Simulation summary

HSE06 predicts that Zn2VO4 (Imma) has a calculated widest band gap in the vicinity of the Fermi level of 2.710 eV, a calculated E_LUMO − E_HOMO of 2.710 eV and a maximum site-projected spin moment of 0.860 μB. PBEsol gives La₂FeAlO₆ (C2/m, No. 12) a calculated widest band gap in the vicinity of the Fermi level of 1.004 eV. DSH predicts that In₅Al₃P₇Sb (Pm, No. 6) has a calculated widest band gap in the vicinity of the Fermi level of 1.417 eV and a calculated E_LUMO − E_HOMO of 1.417 eV. AM05 predicts that Pb₄SSe₂Te (P2/m, No. 10) has a calculated widest band gap in the vicinity of the Fermi level of 0.210 eV and a calculated E_LUMO − E_HOMO of 0.210 eV. r²SCAN+D3(BJ) gives YHBrI (R3m, No. 160) a calculated widest band gap in the vicinity of the Fermi level of 3.529 eV and a calculated E_LUMO − E_HOMO of 3.529 eV. r²SCAN0 predicts that a V_O⁰ center (site 2 of 6) in Cd₃InAlO₆ (R3m, No. 160) (33-site supercell) has a calculated widest band gap in the vicinity of the Fermi level of 1.101 eV and a calculated E_LUMO − E_HOMO of 1.101 eV. r²SCAN+D4 gives MgGaAlO₄ (C2/m, No. 12) a calculated widest band gap in the vicinity of the Fermi level of 4.678 eV and a calculated E_LUMO − E_HOMO of 4.678 eV. r²SCAN+SOC predicts that α-AgAlO₂ has a calculated widest band gap in the vicinity of the Fermi level of 1.858 eV and a calculated E_LUMO − E_HOMO of 1.858 eV. When AgAlO2 (R-3m) is measured, the band gap is 3.2 eV (3-layer polytype, powder, diffuse reflectance). DD-RSH-CAM predicts that Ba₄Ti₃O₁₀ (Fmm2, No. 42) has a calculated widest band gap in the vicinity of the Fermi level of 5.048 eV and a calculated E_LUMO − E_HOMO of 5.048 eV. HSE06 predicts that a N_As center (site 3 of 8) in ordered In₀.₆₂₅Al₀.₃₇₅As (R3m, No. 160) (1 in every 24 substituted) has a calculated widest band gap in the vicinity of the Fermi level of 0.511 eV and a calculated E_LUMO − E_HOMO of 0.511 eV. rSCAN gives a Sn_Al center (site 4 of 5) in ordered In₀.₃₇₅Al₀.₆₂₅N (Cm, No. 8) (1 in every 10 substituted) a calculated widest band gap in the vicinity of the Fermi level of 1.611 eV and a calculated E_LUMO − E_HOMO of 0.000 eV. HSE06 predicts that a V_S⁰ center (site 5 of 6) in a sheet of Sb₃AsS₆ (40-site supercell) has a calculated widest band gap in the vicinity of the Fermi level of 1.283 eV and a calculated E_LUMO − E_HOMO of 1.283 eV.